TiRhAuSn in F-43m, on the lattice of TiRhCuSn
functional: HISS
theoretical energy gap: 0.00 eV

TaGaSrO5 in No. 15
functional: DFT-r2SCAN
cell volume per atom: 13.7 Å³ per atom

C2H4N2Te2 in No. 14
functional: MS1
theoretical minimum vertical band gap: 1.423 eV

Si (silicon) in No. 206, ε_[001] = +2.4%, uniaxial
functional: WC
cell volume per atom: 18.4 Å³ per atom
lab value: unstrained Si (Ia-3): volume = 18.26 Å³/atom (diffraction)

MoFePb2O6 in No. 225, keeping the Ba2FeMoO6 lattice
functional: mBEEF
theoretical energy gap: 0.00 eV

HfTa2TiO8 in P2/m, at 7.5 GPa
functional: DFT-PBEsol
cell volume per atom: 11.2 Å³ per atom

Cd5OS4 in No. 119
functional: DFT-PBEsol
elastic Debye temperature θD: 212.0 K

AuPd2Fe in No. 166
functional: PET-OMat-S (machine-learned potential)
modulus of rigidity (Hill average): 44.38 GPa
VRH Young's modulus: 121.2 GPa
second-order elastic constant C11: 213.5 GPa
second-order elastic constant C12: 121.8 GPa
second-order elastic constant C13: 106.8 GPa
second-order elastic constant C33: 246.8 GPa